Calculated properties

## RbPu2Cl5 [I4/mcm]
r²SCAN+U results
mean Bader charge on rubidium atoms: 0.88 e
mean Bader charge on plutonium atoms: 1.54 e
mean Bader charge on chlorine atoms: -0.79 e

## KVO2(IO3)2·H2O [P212121]
r²SCAN results
rigidity modulus: 13.2 GPa
E-modulus: 33.9 GPa
Poisson's ratio: 0.28
volumetric mass density: 3.84 g cm⁻³
B: 25.2 GPa
elastic anisotropy index Aᵁ: 1.1

## Zn2Si2SbAs3 [C2]
r²SCAN results
mean energy of the filled antimony 5p states measured from the valence band edge: -2.69 eV
n(As 4s) per atom summed over filled states: 1.6
mean energy of the filled arsenic 4s states measured from the valence band edge: -11.22 eV
n(As 4p) per atom summed over filled states: 4.0
mean energy of the filled arsenic 4p states measured from the valence band edge: -3.26 eV

## PuSrO4 [C2/m]
r²SCAN+U results
E_f: -2.92 eV per atom

## Sr4RhAg3 [Pmm2]
r²SCAN results
unscreened Drude plasma energy: 3.29 eV
minimum unscreened ħω_p over polarizations: 2.51 eV
lowest plasmon energy ħω_pl: 4.75 eV
width of the transparency window above the plasmon: 0.00 eV
localized surface plasmon resonance quality factor −ε_1/ε_2 at 633 nm: 0.28
solar absorptance at zero transmittance: 42 %

## Ba2Au3Zn4Al [P-4m2]
r²SCAN results
ρλ along the worst axis: 36.9 ×10⁻¹⁶ Ω m²

## La4CoAg [C2/c]
r²SCAN results
bare plasma frequency ω_pl: 2.03 eV
root-mean-square Fermi velocity: 2.28 ×10⁵ m/s
resistivity–mean free path product (ρλ): 29.5 ×10⁻¹⁶ Ω m²
ħω_p,min: 1.82 eV
largest principal plasma frequency: 2.19 eV
electrical resistivity times electron mean free path (ρ·λ) for transport along the best axis: 25.7 ×10⁻¹⁶ Ω m²

## Cs2H2Cl3F [Fmm2]
r²SCAN+rVV10 shifted to the HSE06 gap results
n (E ∥ a, λ = 589 nm): 1.55
RI at 589 nm (along b): 1.64
n_c(589 nm): 1.58

## Mg3IrIn3 [P63/mmc]
r²SCAN results
principal component of the electric field gradient at the magnesium site: 2.34 ×10²¹ V/m²
Mg-site field-gradient asymmetry parameter: 0.31
Mg quadrupolar coupling magnitude: 11.3 MHz
highest Mg NQR frequency: 3.32 MHz
principal component of the electric field gradient at the indium site: -6.55 ×10²¹ V/m²
In-site field-gradient asymmetry parameter: 0.48

## Co5Mn [P4/mmm]
r²SCAN results
principal component of the electric field gradient at the manganese site: 0.64 ×10²¹ V/m²
Mn-site field-gradient asymmetry parameter: 0.00
Mn quadrupolar coupling magnitude: 5.13 MHz
highest Mn NQR frequency: 1.54 MHz

## Mg10LaBa [Pmmm]
r²SCAN results
reflectance dip wavelength: 570 nm
dip reflectance: 65 %

## Pd14MgSb [P4/mmm]
r²SCAN results
Fermi-level DOS projected onto Pd 4d orbitals (per eV per Pd atom): 1.07
Fermi-level DOS projected onto Sb 5s orbitals (per eV per Sb atom): 0.098
Fermi-level DOS projected onto Sb 5p orbitals (per eV per Sb atom): 0.33

## Zr5VRu4 [P4/mmm]
r²SCAN results
total magnetic moment per atom: 0.00 Bohr magnetons per atom

## Ga3PtPdRhSc3 [P-6]
r²SCAN results
CIELAB lightness L*: 77
redness (a*): -4
CIE b*: 6
C*_ab: 7

## Al7Pd4La3 [C2/m]
r²SCAN results
mean La Bader volume: 21.6 Å^3
mean Pd Bader volume: 28.4 Å^3
mean Al Bader volume: 14.2 Å^3

## C12H13N2O8V [P-1]
r²SCAN+rVV10 shifted to the HSE06 gap results
principal refractive index at 589 nm (axis close to the bc-plane normal): 1.64
refractive index (589 nm, 18° from c): 1.90
RI at 589 nm (vibration direction 32° from b): 1.92

## CsCdInF6 [Imma]
r²SCAN results
average electron effective mass: 0.53 m0

## PtMg3H6 [Cmc21]
HSE06 results
computed smallest valence-to-conduction band separation at the same k-point: 2.23 eV
computed band gap with SOC: 1.83 eV
computed E_g^dir (with SOC): 2.19 eV

## Sn3ZnPd4Ba2 [P-4m2]
r²SCAN results
principal component of the electric field gradient at the barium site: 2.66 ×10²¹ V/m²
Ba-site field-gradient asymmetry parameter: 0.82
Ba quadrupolar coupling magnitude: 15.2 MHz
highest Ba NQR frequency: 8.40 MHz
principal component of the electric field gradient at the zinc site: 4.47 ×10²¹ V/m²
Zn-site field-gradient asymmetry parameter: 0.00

## Rh7La3As4 [C2/m]
r²SCAN results
volume-normalised absorption cross-section of a small spherical particle in water over 400–700 nm: 15 μm²/μm³
volume-normalised absorption cross-section of a small spherical particle in water over 700–1350 nm: 4.8 μm²/μm³

## Sn4Ga2In [Cmmm]
r²SCAN results
Re ε_r at 633 nm wavelength: -36
ε″(633 nm): 25

## Ag2MnGeTe4 [Pmn21]
r²SCAN+rVV10 results
n(Ge 4p) per atom summed over filled states: 2.4
n(Te 5s) per atom summed over filled states: 1.8
mean energy of the filled tellurium 5s states measured from the valence band edge: -11.38 eV
n(Te 5p) per atom summed over filled states: 4.6
mean energy of the filled tellurium 5p states measured from the valence band edge: -2.80 eV

## AlV3H3 [Pm-3n]
r²SCAN results
N(E_F): 0.33 per eV per atom

## PdNi4Nb [F-43m]
r²SCAN results
mean Bader charge on niobium atoms: 1.45 e
mean Bader charge on nickel atoms: -0.24 e
mean Bader charge on palladium atoms: -0.50 e

## Ga2CoMn [P4/mmm]
r²SCAN results
saturation magnetization: 0.59 T
Fermi-level spin polarization: -14 %
experiment: Ga2CoMn (Fm-3m): saturation moment per atom 0.335 μB (5 K, magnetometry)

## Rh2Mn2Ti2GeSi [P-4m2]
r²SCAN results
principal component of the electric field gradient at the manganese site: -0.075 ×10²¹ V/m²
Mn-site field-gradient asymmetry parameter: 0.16
Mn quadrupolar coupling magnitude: 0.600 MHz
highest Mn NQR frequency: 0.179 MHz
principal component of the electric field gradient at the rhodium site: -0.94 ×10²¹ V/m²
Rh-site field-gradient asymmetry parameter: 0.75

## Zn4Ti3Sc [P4/mmm]
r²SCAN results
mean Bader charge on scandium atoms: 1.42 e
mean Bader charge on titanium atoms: 1.05 e
mean Bader charge on zinc atoms: -1.14 e

## MnUO4 [Imma]
r²SCAN+U results
rigidity modulus: 54.0 GPa
E-modulus: 135 GPa
Poisson's ratio: 0.25
volumetric mass density: 7.57 g cm⁻³
B: 87.8 GPa
elastic anisotropy index Aᵁ: 2.4
experiment: density 7.54 g/cm³ (X-ray density)

## Al3Ga3Ti2 [Pmmm]
r²SCAN results
bare plasma frequency ω_pl: 5.48 eV
root-mean-square Fermi velocity: 5.70 ×10⁵ m/s
resistivity–mean free path product (ρλ): 10.7 ×10⁻¹⁶ Ω m²
ħω_p,min: 5.26 eV
largest principal plasma frequency: 5.71 eV
electrical resistivity times electron mean free path (ρ·λ) for transport along the best axis: 10.4 ×10⁻¹⁶ Ω m²

## GaPt6Zr [P4/mmm]
r²SCAN results
volume-normalised absorption cross-section of a small spherical particle in water over 400–700 nm: 8.7 μm²/μm³
volume-normalised absorption cross-section of a small spherical particle in water over 700–1350 nm: 2.6 μm²/μm³

## Zn3BeO4 [Pmn21]
r²SCAN results
elastic modulus c44: 54.0 GPa
elastic modulus c55: 56.1 GPa
elastic modulus c66: 56.2 GPa

## Bi2La2Ca [P4/mbm]
r²SCAN+rVV10 results
reflectivity at 450 nm: 39 %
reflectivity at 550 nm: 38 %
reflectivity at 633 nm: 39 %
reflectivity at 650 nm: 39 %